Calculated properties

1. NbRh2Al3 [P4/mmm], Zn substituting for Al (8-fold site), 1 in 12: GGA-PBEsol substitution energy 1.0 eV
2. (100) D022 Ni₃Ta surface, 5.4 Å thick film: r²SCAN density of states within about 0.2 eV of the Fermi level 1.070 states/eV per atom
3. AuLa₃Zn₂, (110)-oriented slab, approx. thickness 8 Å, Ag instead of the outermost Au: HSE calculated band gap 0.0 eV
4. rhombohedral Mo₅Ta₃ [R3m], point defect Ta_Mo[0] (site 1 of 5), 32 atoms per supercell: rVV10 density of states within about 0.4 eV of the Fermi level 0.602 states/eV per atom
5. monoclinic MoN₆Ta₂W₃ [Cm], point defect Ta_W[0] (site 3 of 3), 36-atom supercell, elemental reference states: HSE (remark: doubtful: it includes the strain energy of another functional's geometry) formation energy -2.4 eV
6. tetragonal Na₄Se₄Sn [P4̄2₁c]: PBEsol+D3(BJ) (remark: doubtful: it includes the strain energy of another functional's geometry) formation energy -0.9 eV per atom
7. beta-magnesium molybdate, point defect Ga_Mg (site 2 of 2), 25% Ga-doped: GGA-PBEsol calculated widest gap near the Fermi level 3.254 eV, calculated gap between filled and empty levels 0.000 eV; vs observed: MgMoO4 (C2/m): optical gap 4.97 eV (the energy at which the edge's Urbach tails converge, from 100 to 500 K, by optical absorption, on a single crystal)
8. LaMoN2 [P4/mmm]: SOGGA density of states within about 0.4 eV of the Fermi level 0.338 states/eV per atom
9. L12 FePd₃, point defect Bi_Fe, 1 of 8 replaced: HSE (remark: doubtful) substitution energy -0.2 eV
10. tetragonal Al₂CoTi₂ [I4mm]: r2SCAN+rVV10 density of states within about 0.4 eV of the Fermi level 0.743 states/eV per atom
11. AgNi2Cu2 [Fmm2]: r²SCAN density 9.546 g/cm³, mean distance to the nearest neighbour 2.486 Å, mean distance from Ag to its 12 nearest neighbours 2.701 Å
12. CrPt₅, (010)-oriented slab, ~12 Å thick: PBEsol+SOC magnetic moment 0.4 μB per atom
13. (001) tetragonal GeY surface [I4₁/amd], 5.3 Å thick film: HSE calculated band gap 0.0 eV; vs observed: bulk GeY (Cmcm): band gap 0 eV (metallic, no gap)
14. MgBeCd2Te4 [Cm], neutral Cd vacancy (site 2 of 2), 48-atom cell, from the pure elements: PET-OMat-S (machine-learned potential) formation energy 1.6 eV
15. orthorhombic Au₂Ge₂Sr [Cmme]: r²SCAN density of states within about 0.4 eV of the Fermi level 0.380 states/eV per atom
16. (100) tetragonal Co₂PtRh surface [I4̄m2], 7.4 Å thick film: HSE calculated band gap 0.0 eV